Formula	Symmetry	Case	Functional	Remark	Result	lab value
ordered Cd0.5Hg0.5S0.25Se0.75	P3m1, trigonal	-	GGA-PBEsol	-	GH 14.43 GPa; Hill-averaged Young's modulus 39.71 GPa; C11 73.65 GPa; C12 46.49 GPa; C13 38.61 GPa; C33 84.69 GPa	-
Nb6AgAu3	Amm2	-	GGA-PBEsol	-	electronic density of states near the Fermi level (within about 0.2 eV) 0.719 states/eV per atom; GH 66.85 GPa; Hill-averaged Young's modulus 179.3 GPa; ν_VRH 0.341; longitudinal sound speed in the polycrystalline material 4.785 km s⁻¹; polycrystalline shear wave velocity 2.350 km s⁻¹	-
Ti3SnPb2O9	Cmmm, orthorhombic	-	r²SCAN	-	mh* (harmonic average over directions) 0.501 m_e; median optical transition energy E_med 5.472 eV	-
MgGeO3	R32	-	r²SCAN+rVV10	-	calculated bandgap energy 3.91 eV	MgGeO3 (Pbca): optical gap 5.68 eV (polycrystal, 295 K, diffuse reflectance)
manganese aluminum (MnAl)	P4/mmm, tetragonal	-2.25% [001] uniaxial strain	GGA-PBEsol	-	cell parameter a 2.748 Å; c-axis lattice parameter 3.360 Å; calculated density 5.362 g/cm3; ⟨dNN⟩ 2.569 Å; minimum first-shell distance around Mn 2.569 Å; largest Mn–ligand distance in the first coordination shell 2.748 Å	unstrained MnAl (τ (L1_0), P4/mmm): density 5.2 g/cm³; unstrained MnAl (τ, tetragonally distorted CsCl type, P4/mmm): a = 2.77, c = 3.54 Å
DyNb2Al4	I4/mmm	-	MACE-MPA-0 (machine-learned potential)	without LO-TO splitting	ω_max(Γ) 303 cm⁻¹	-
CdSn5O6	-	sheet, -1.6% biaxial strain in its plane	r²SCAN	-	strain energy 4.328 meV per atom; average in-plane stress σ2D (+ tensile, − compressive) -1.033 N/m	-
Ti3Sn	Pm-3m	+1.6% biaxial strain in the (001) plane	HSE	-	calculated bandgap energy 0.00 eV	-